Calculations on Mg4RhAg (space group P4/mmm, no. 123) (P = 1.5 GPa) with PET-OMAD-S (machine-learned potential) yield a min. optical phonon freq. at Γ (imag. as negative) of 67.75 cm⁻¹.

Calculations on CdGeIn4O8 (space group R3m) with DFT-PBEsol yield a C33 of 144.7 GPa, a C44 of 28.44 GPa, an isotropic Poisson ratio (VRH) of 0.373, a v_L (polycrystal) of 5.074 km/s, a S-wave velocity of the polycrystalline material of 2.284 km/s and a θ_D from elastic constants of 319.5 K.

Measurements on InAs (wurtzite, P63mc) find a band gap of 0.48 eV (nanostructure, 10 K, polarized photocurrent spectroscopy). Calculations on wurtzite InAs (space group P63mc) with hybrid DFT (HSE06) yield a theoretical energy gap of 0.44 eV.

With HISS, we obtain for BaLa3Zn2 (space group P4mm) a theoretical energy gap of 0.00 eV.

With rVV10, we obtain for Li2Bi2O2SSe (space group P4mm, no. 99) a m_e* of 0.30 m_0.

Calculations on Ir2Ni (space group P-3m1, no. 164) (+2% strain along the [11-20] axis, no transverse cell relaxation) with DFT (LDA) yield a net magnetization of 0.00 μ_B/atom.

Calculations on RhAl3 (space group Pm-3n, no. 223) with SevenNet-0 (machine-learned potential) yield a G_H of 37.29 GPa, a Hill Young's modulus E_H of 102.6 GPa, a C11 of 221.7 GPa, a C12 of 95.25 GPa, a C44 of 25.80 GPa and an isotropic Poisson ratio (VRH) of 0.376.

With DFT (r2SCAN), we obtain for TaMo4CN4 (space group P3m1, no. 156) a ΔH_f of -0.58 eV/atom.